How well do first-principles methods describe monazite SmPO4?

Young's modulus: calculated: r2SCAN 168 GPa | expt.: 160 GPa (polycrystal)
Formation energy: calculated: PBEsol -3.076 eV/atom; HSEsol -3.244 eV/atom; revPBE -2.8 eV/atom; r²SCAN+D4 -3.323 eV/atom; PBE0 -3.164 eV/atom; r²SCAN0 -3.369 eV/atom; HSE06+D3 -3.227 eV/atom; r2SCAN -3.272 eV/atom; PBE -2.967 eV/atom; r²SCANh -3.312 eV/atom; HSE06 -3.147 eV/atom; r²SCAN+D3 -3.315 eV/atom; B3LYP -3.219 eV/atom; LDA -3.363 eV/atom | expt.: -1966 kJ/mol, or -3.396 eV/atom (formation enthalpy, monazite, powder, 298.15 K, high temperature drop solution calorimetry)
Volume: calculated: revPBE 12.57 Å³/atom; r²SCANh 11.81 Å³/atom; PBE 12.24 Å³/atom; BLYP 12.62 Å³/atom; HSEsol 11.59 Å³/atom; r²SCAN0 11.72 Å³/atom; HSE06 11.92 Å³/atom; LDA 11.38 Å³/atom; RPBE 12.69 Å³/atom; r²SCAN+D4 11.77 Å³/atom; r²SCAN+D3 11.75 Å³/atom; PBEsol 11.76 Å³/atom; r2SCAN 11.88 Å³/atom; PBE0 11.91 Å³/atom | expt.: 11.76 Å³/atom (diffraction); 11.85 Å³/atom (diffraction)